Calculations on Ba2PdSe (R-3m) with DFT-PBEsol (remark: without LO-TO splitting) yield a highest phonon wavenumber at q = 0 (without LO–TO splitting) of 120 cm-1.

With DFT-PBEsol, we obtain for CrCo5Al4 (P4/mmm) (remark: without LO-TO splitting) a highest phonon wavenumber at q = 0 (without LO–TO splitting) of 410 cm-1.

Calculations on IrInO4 (I41md) with DFT-PBEsol (remark: without LO-TO splitting) yield a highest phonon wavenumber at q = 0 (without LO–TO splitting) of 741 cm-1.

With DFT-PBEsol, we obtain for rhombohedral SrHfP₂ (R3m) (remark: without LO-TO splitting) a highest phonon wavenumber at q = 0 (without LO–TO splitting) of 329 cm-1.

Calculations on orthorhombic AuAgCu₂ (Pmmm) with EAM (force field) (remark: without LO-TO splitting) yield a highest phonon wavenumber at q = 0 (without LO–TO splitting) of 203 cm-1.

Calculations on Hg2Zn3S4Se (I-4m2) with PET-OMat-S (machine-learned potential) (remark: without LO-TO splitting) yield a highest phonon wavenumber at q = 0 (without LO–TO splitting) of 286 cm-1.

With MACE-MPA-0 (machine-learned potential), we obtain for Cs2In2As2O (C2/m) (remark: without LO-TO splitting) a highest phonon wavenumber at q = 0 (without LO–TO splitting) of 518 cm-1.

Calculations on Pd2AgGa (P4/mmm) with PET-OMat-S (machine-learned potential) (remark: without LO-TO splitting) yield a highest phonon wavenumber at q = 0 (without LO–TO splitting) of 204 cm-1.

Calculations on orthorhombic YInO₃ (Pnma) with DFT-PBEsol (remark: without LO-TO splitting) yield a highest phonon wavenumber at q = 0 (without LO–TO splitting) of 613 cm-1. In experiments on YInO3 (P63cm), the highest zone-centre phonon is 611 cm⁻¹ (powder, 295 K, Raman).

Calculations on orthorhombic Pd₅NiGeSi₂ (Amm2) with DFT-PBEsol (remark: without LO-TO splitting) yield a highest phonon wavenumber at q = 0 (without LO–TO splitting) of 380 cm-1.

With MEAM (force field), we obtain for tetragonal Fe₅CoNi₄ (P4/m) (remark: doubtful: it relaxed to a cell whose proportions differ from the given one's by over 8%; without LO-TO splitting) a highest phonon wavenumber at q = 0 (without LO–TO splitting) of 285 cm-1.

With MACE-MPA-0 (machine-learned potential), we obtain for Pd8Si2S (C2/m) (remark: doubtful: it relaxed to a cell whose proportions differ from the given one's by over 8%; without LO-TO splitting) a highest phonon wavenumber at q = 0 (without LO–TO splitting) of 298 cm-1.

Calculations on orthorhombic TaW₅Mo₆ (Immm) with SevenNet-l3i5 (machine-learned potential) (remark: without LO-TO splitting) yield a highest phonon wavenumber at q = 0 (without LO–TO splitting) of 220 cm-1.

Calculations on monoclinic CoAuCu₄Sn₆ (C2/m) with SevenNet-0 (machine-learned potential) (remark: without LO-TO splitting) yield a highest phonon wavenumber at q = 0 (without LO–TO splitting) of 212 cm-1.

With PET-OMat-S (machine-learned potential), we obtain for trigonal InCdTiCl₆ (P312) (remark: without LO-TO splitting) a highest phonon wavenumber at q = 0 (without LO–TO splitting) of 279 cm-1.

With DFT-PBEsol, we obtain for orthorhombic KSnH (Ama2) (remark: without LO-TO splitting) a highest phonon wavenumber at q = 0 (without LO–TO splitting) of 1465 cm-1.